{"formula": "anatase titanium dioxide", "sg": "I4_1/amd", "case": "under 3 GPa", "xc": "Buckingham (force field)", "atomic volume [Å^3/atom]": 11, "experimental value": "TiO2 (I41/amd) at ambient pressure: volume 11.35 Å³/atom (298 K, diffraction)"}
{"formula": "rock-salt scandium nitride", "case": "+2.4% uniaxial deformation along [110]", "xc": "r2SCAN", "calculated VBM–CBM gap [eV]": 0.2, "experimental value": "unstrained ScN (Fm-3m): band gap 0.9 eV"}
{"formula": "L12 HfIr3", "xc": "r2SCAN", "remark": "without LO-TO splitting", "highest phonon wavenumber at q = 0 (without LO–TO splitting) [1/cm]": 175}
{"formula": "2H-SiC", "sg": "P63mc", "xc": "Vashishta (force field)", "energy relative to zinc blende [meV per atom]": 18.92}